Simulation summary

Mg3Zn4O7 in R3m, R3m order with 29% unlike pairs
functional: PBE
formation enthalpy: -1.95 eV per atom

ReMoWS9 in P3m1
functional: rSCAN
formation enthalpy: 0.00 eV per atom

AgIO3 in P63
functional: MACE-MPA-0 (machine-learned potential)
formation enthalpy: -0.46 eV per atom
experiment: AgIO3 (Pca21): formation enthalpy = -171 kJ/mol (at 298 K, from a thermochemical table)

YMn7O12 in Im-3
functional: PBE+U
formation enthalpy: -2.23 eV per atom

orthorhombic IrSi
functional: PET-OMat-S (machine-learned potential)
formation enthalpy: -0.69 eV per atom
experiment: formation enthalpy = -133.89 kJ/mol

Gd2Au2GaSb in P-6m2
functional: SevenNet-0 (machine-learned potential)
formation enthalpy: -0.84 eV per atom

Pb2Cd2SSe3 in Pm
functional: PBE+SOC
remark: doubtful: it includes the strain energy of another functional's geometry
formation enthalpy: -0.48 eV per atom

Al4As3Sb in Amm2
functional: PET-OMat-S (machine-learned potential)
formation enthalpy: -0.37 eV per atom